Simulation summary

[HSE06] MgZn5S3Se3 in Cm: computed largest energy gap near the Fermi level = 2.848 eV, computed gap between the highest occupied and lowest unoccupied levels = 2.848 eV
[PBEsol+D3(BJ)] Ga3PAs2 in C222, No. 21, substitutional Sn on the Ga site (next to 2 As and 2 P), 16.7% Sn doping: computed largest energy gap near the Fermi level = 0.331 eV, computed gap between the highest occupied and lowest unoccupied levels = 0.000 eV
[HSE06] Ga2AlN3 in Cc: computed largest energy gap near the Fermi level = 3.978 eV, computed gap between the highest occupied and lowest unoccupied levels = 3.978 eV [experiment: Ga2AlN3 (alloy, P63mc): band gap = 4.09 eV (film, photoluminescence peak)]
[r2SCAN] ordered Si0.5Ge0.5 in P1, No. 1: computed largest energy gap near the Fermi level = 0.689 eV, computed gap between the highest occupied and lowest unoccupied levels = 0.689 eV [experiment: Si0.5Ge0.5 (alloy, amorphous): optical gap = 1.43 eV (film, hydrogenated a-Si,Ge:H, about 50 at.% Ge, magnetron sputtered, Tauc plot)]
[HSE12] stannite CZTSe (remark: doubtful): computed largest energy gap near the Fermi level = 0.962 eV [experiment: Cu2ZnSnSe4 (I-4): band gap = 1.0 eV]
[HSE06] ordered Mg2Sn1.5Ge1.5O8 in P3m1, No. 156: computed largest energy gap near the Fermi level = 4.199 eV, computed gap between the highest occupied and lowest unoccupied levels = 4.199 eV
[B1WC] LiNbO3-type lithium tantalate: computed largest energy gap near the Fermi level = 5.224 eV, computed gap between the highest occupied and lowest unoccupied levels = 5.224 eV [experiment: band gap = 4.7 eV]
[HSE06] MoV2HfO6 in R3, No. 146, substitutional Ta on the vanadium site (site 1 of 2), substitution level 1/8 (remark: doubtful): computed largest energy gap near the Fermi level = 0.805 eV, computed gap between the highest occupied and lowest unoccupied levels = 0.805 eV, net spin magnetic moment per cell = 8 Bohr magnetons, maximum spin magnetic moment on a single atom = 2.495 Bohr magnetons
[WC] Cs3HSe2O8 in C2/m, P substituting for O (site 2 of 3), 3.12% P (remark: doubtful): computed largest energy gap near the Fermi level = 2.222 eV
[r2SCAN+D3(BJ)] Re2STe3 in P-1, Cl substituting for S, 1 in 6: computed largest energy gap near the Fermi level = 0.497 eV, computed gap between the highest occupied and lowest unoccupied levels = 0.000 eV
[HSE06] InSc4Y3N8 in P-4m2, No. 115: computed largest energy gap near the Fermi level = 1.328 eV, computed gap between the highest occupied and lowest unoccupied levels = 1.328 eV
[LDA] thortveitite (scandium disilicate) in C2/m, No. 12, substitutional Ge on the Sc site, substitution level 1/6: computed largest energy gap near the Fermi level = 2.171 eV, computed gap between the highest occupied and lowest unoccupied levels = 0.268 eV
[HISS] Mg2CrCo3S8 in R-3m (remark: not the ground state): computed largest energy gap near the Fermi level = 2.211 eV, computed gap between the highest occupied and lowest unoccupied levels = 2.211 eV, maximum spin magnetic moment on a single atom = 2.942 Bohr magnetons
[HSE06] M-YTaO4 in C2/c, La substituting for Y, 12.5% La: computed largest energy gap near the Fermi level = 5.732 eV, computed gap between the highest occupied and lowest unoccupied levels = 5.732 eV [experiment: undoped YTaO4 (C2/c): optical gap = 5.0 eV (single crystal, absorption edge from Tauc plots of polarized transmittance)]
[r2SCAN] Sn3Pb4Se2Te5 in Cm, No. 8: computed largest energy gap near the Fermi level = 0.351 eV, computed gap between the highest occupied and lowest unoccupied levels = 0.351 eV
[HSE06] Cd2GeAs4 in Pnma, No. 62, substitutional Ga on the Cd site, substitution level 1/8: computed largest energy gap near the Fermi level = 0.619 eV, computed gap between the highest occupied and lowest unoccupied levels = 0.000 eV
[DD-r2SCANH] SrGe2O5 in P-1: computed largest energy gap near the Fermi level = 5.804 eV, computed gap between the highest occupied and lowest unoccupied levels = 5.804 eV
[HSE06] MgCd3Te4 in Pmm2, I substituting for Te (next to 4 Cd), 25% I: computed largest energy gap near the Fermi level = 1.522 eV, computed gap between the highest occupied and lowest unoccupied levels = 0.000 eV
[HSE06] PbMgKCs in Ama2, No. 40, substitutional Na on the K site, substitution level 1/8: computed largest energy gap near the Fermi level = 0.268 eV, computed gap between the highest occupied and lowest unoccupied levels = 0.268 eV
[sX-LDA] Ga3In4P6As in Imm2, No. 44: computed largest energy gap near the Fermi level = 1.104 eV, computed gap between the highest occupied and lowest unoccupied levels = 1.104 eV
[SCAN] InNbO4 in Pnc2: computed largest energy gap near the Fermi level = 3.877 eV, computed gap between the highest occupied and lowest unoccupied levels = 3.877 eV
[r2SCAN+D3(BJ)] Cd3Hg2ZnSbSe5 in Cm, far pair: computed largest energy gap near the Fermi level = 0.239 eV, computed gap between the highest occupied and lowest unoccupied levels = 0.000 eV
[M06-SX] LaLiC2O6 in C2/c, No. 15, substitutional S on the O site (site 3 of 3), substitution level 1/24: computed largest energy gap near the Fermi level = 5.961 eV, computed gap between the highest occupied and lowest unoccupied levels = 5.961 eV
[HSE06] Sn2As2Te5 in P-3m1, P substituting for As, 25% P: computed largest energy gap near the Fermi level = 0.238 eV, computed gap between the highest occupied and lowest unoccupied levels = 0.238 eV
[HSE06] stannite Cu2ZnGeS4 in I-42m, Co substituting for Ge, 1 in 4 (remark: doubtful: the moment doesn't fit the electron count, so bands are partly filled on this k-mesh): computed largest energy gap near the Fermi level = 1.411 eV, computed gap between the highest occupied and lowest unoccupied levels = 0.000 eV, net spin magnetic moment per cell = 2.75 Bohr magnetons, maximum spin magnetic moment on a single atom = 2.384 Bohr magnetons [experiment: undoped Cu2ZnGeS4 (stannite, I-42m): band gap = 2.25 eV (300 K, direct)]
[OFR2] Rb2Se5 in C2/m, neutral Se vacancy (4-fold site), 28-atom cell: computed largest energy gap near the Fermi level = 0.805 eV, computed gap between the highest occupied and lowest unoccupied levels = 0.000 eV
[PBEsol] RbMg4Sb3 in P4/mmm, neutral Sb vacancy (8-fold site), 32-atom cell: computed largest energy gap near the Fermi level = 0.316 eV, computed gap between the highest occupied and lowest unoccupied levels = 0.000 eV
[HSE06] zinc-blende aluminum phosphide: computed largest energy gap near the Fermi level = 2.337 eV, computed gap between the highest occupied and lowest unoccupied levels = 2.337 eV [experiment: band gap = 2.5 eV]
[HSE06] ordered CdS0.25Te0.75 in Pmm2, No. 25: computed largest energy gap near the Fermi level = 1.380 eV, computed gap between the highest occupied and lowest unoccupied levels = 1.380 eV
[HSE06] ordered In0.75Ga0.25P in I-42m, No. 121, neutral Cu interstitial defect, 32-atom supercell: computed largest energy gap near the Fermi level = 1.449 eV, computed gap between the highest occupied and lowest unoccupied levels = 0.000 eV [experiment: In0.75Ga0.25P (P63mc): band gap = 1.6 eV (nanostructure, 10 K, photoluminescence assigned to band-to-band emission)]
[HSE06] Zn6CdTe7 in R3m, No. 160, neutral vacancy on the Zn sublattice (site 5 of 6), 42-atom supercell (remark: doubtful: the run may have ended in a false, metastable or unconverged electronic or spin state): computed largest energy gap near the Fermi level = 1.784 eV, computed gap between the highest occupied and lowest unoccupied levels = 0.000 eV
[PBEsol] RbCN5O2 in P1, No. 1, substitutional Sr on the Rb site, substitution level 1/4 (remark: doubtful: it relaxed to a cell whose proportions differ from the given one's by over 8%): computed largest energy gap near the Fermi level = 2.583 eV, computed gap between the highest occupied and lowest unoccupied levels = 0.000 eV